formula & symmetry & system & functional & remark & result & experimental value \\
\hline
ordered Si0.5Ge0.5 & P63/mmc, no. 194 & - & GFN1-xTB (tight binding) & - & DOS at the Fermi level 0.498 states/eV per atom; ⟨vF⟩ 6.114 10⁵ m/s; shear modulus (VRH average) 35.72 GPa; Young's modulus (Voigt–Reuss–Hill average) 96.20 GPa; relative energy E_rel (reference: Pmma structure) 386.5 meV/atom & - \\
double perovskite cesium silver indium bromide & - & - & MACE-MPA-0 (machine-learned potential) & without LO-TO splitting & highest optical phonon frequency at Γ 160 1/cm & - \\
Al8Te2Se3S3 & Cm, no. 8 & -2.25% isotropic strain within the (100) plane & vdW-DF-cx & - & hole effective mass (harmonic mean over directions) 0.349 m_e & - \\
WVS4 & P-6m2, no. 187 & - & DFT-LDA & doubtful: it includes the strain energy of another functional's geometry & enthalpy of formation -1.1 eV atom⁻¹ & - \\
Nb3ZrSi4 & Pmmm, no. 47 & - & PET-OMat-S (machine-learned potential) & - & min. optical phonon freq. at Γ (imag. as negative) -91.11 1/cm & - \\
ordered Sn0.5Si0.5O2 & P21, no. 4 & - & RPBE & - & electron effective mass 0.58 m_e & - \\
Sn7Si3 & Imm2 & +2% biaxial strain in the (001) plane & PET-OMAD-S (machine-learned potential) & - & volume per atom 24 Å³/atom & - \\
Bi2CuV4Ti & I4/mcm, no. 140 & - & DFT (PBE) & - & enthalpy of formation 0.3 eV atom⁻¹ & - \\
ordered SnS0.25Se1.75 & C2, no. 5 & - & HSE06@PBE & - & computed smallest valence-to-conduction band gap at the same k-point 2.168 eV & - \\
L12 Ni3Pt & - & - & DFT (PBE) & - & Debye temperature derived from elastic moduli 387.9 K & - \\
NaHF2 (sodium hydrogen difluoride) & R-3m, no. 166 & uniaxial [0001] strain of -3.6%, laterally clamped & HSE06@PBE & - & computed smallest valence-to-conduction band gap at the same k-point 9.125 eV & - \\
FeCoPdNi & Pmmm & - & DFT (r2SCAN) & - & net magnetization 1.4 μB/atom & Fe0.25Co0.25Ni0.25Pd0.25 (alloy, Fm-3m): saturation moment per atom 1.458 μB (50 K, isothermal magnetization curve) \\